marcasite-type NaO2: calculated and measured properties

### Density
| source | value | notes |
|---|---|---|
| hybrid DFT (HSE06) | 2.22 g/cm³ | calculated |
| DFT-PBEsol | 2.475 g/cm³ | calculated |
| DFT-PBE | 2.18 g/cm³ | calculated |
| DFT (r2SCAN) | 2.31 g/cm³ | calculated |
| r2SCAN+rVV10 | 2.37 g/cm³ | calculated |
| r2SCANh | 2.32 g/cm³ | calculated |
| lab | 2.25 g/cm³ | marcasite type (III), below -77 C |

### Highest zone-center phonon (calculated without LO-TO splitting)
| source | value | notes |
|---|---|---|
| DFT (r2SCAN) | 1232 cm⁻¹ | calculated |
| lab | 1161 cm⁻¹ | Raman |
| lab | 1163 cm⁻¹ | Raman scattering |

### Volume
| source | value | notes |
|---|---|---|
| r2SCAN+rVV10 | 12.85 Å³/atom | calculated |
| r2SCANh | 13.13 Å³/atom | calculated |
| DFT (r2SCAN) | 13.16 Å³/atom | calculated |
| DFT-PBE | 13.94 Å³/atom | calculated |
| hybrid DFT (HSE06) | 13.71 Å³/atom | calculated |
| DFT-PBEsol | 12.3 Å³/atom | calculated |
| lab | 13.53 Å³/atom | diffraction |